Simulation summary

AlCu2InO4 (P-3m1), -2.4% biaxial strain in the (0001) plane
functional: PBE+D3(BJ)
energy relative to the unstrained cell: 10.05 meV/atom
mean in-plane stress, positive in tension: -5.837 GPa

GaN, +2% (0001) biaxial strain
functional: revPBE+D3(BJ)
lowest optical phonon at the zone centre (negative if imaginary): 181.0 cm⁻¹

Ga$_{2}$CaSe$_{4}$ (I$\bar{4}$, #82)
functional: GGA-PBEsol
elastic constant C33: 25.65 GPa
elastic constant C44: 16.86 GPa
Poisson's ratio (Hill average): 0.272
longitudinal speed of sound in a polycrystal: 3.261 km/s
transverse speed of sound in a polycrystal: 1.824 km/s
elastic Debye temperature: 205.2 K

ordered CdS$_{0.5}$Se$_{0.5}$ (R3m, #160), (0001)-plane biaxial strain: +1.5%, cell clamped out of plane
functional: GGA-PBE
electron effective mass: 0.07 m_e

H$_{2}$Sb$_{2}$HfO$_{6}$ (P$\bar{3}$m1, #164)
functional: MS2
calculated smallest direct gap: 3.374 eV

TaMn$_{3}$RbO$_{9}$ (P$\bar{6}$c2, #188)
functional: PBE+U
volume: 17.3 Å³/atom

WSeTe (P-6m2), +1% biaxial strain in the (0001) plane
functional: rev-vdW-DF2
strain normal to the (0001) plane: -0.474 %

Co9S8 (Fm-3m), +1.5% biaxial strain in the (110) plane
functional: MACE-MPA-0 (machine-learned potential)
volume: 14.1 Å³/atom
measured: unstrained Co9S8 (Fm-3m): volume = 14.39 Å³/atom (diffraction)

PbKCl$_{3}$ (Pm$\bar{3}$m, #221)
functional: GGA-PBE
bulk modulus: 22 GPa

NbSe$_{2}$, 2D slab, biaxial in-plane strain ε = +1%
functional: PET-OMat-S (machine-learned potential)
lowest optical phonon at the zone centre (negative if imaginary): 121.6 cm⁻¹

zinc-blende Si$_{0.5}$Ge$_{0.5}$
functional: GGA-PBEsol
longitudinal speed of sound in a polycrystal: 6.342 km/s
transverse speed of sound in a polycrystal: 3.815 km/s
elastic Debye temperature: 453.7 K

Sr5Hg4Al (P4/mmm)
functional: GGA-PBEsol
density: 6.960 g/cm³
mean distance to the nearest neighbour: 3.393 Å
lattice constant a: 3.933 Å
mean distance from the Hg site to its first shell of neighbours: 3.547 Å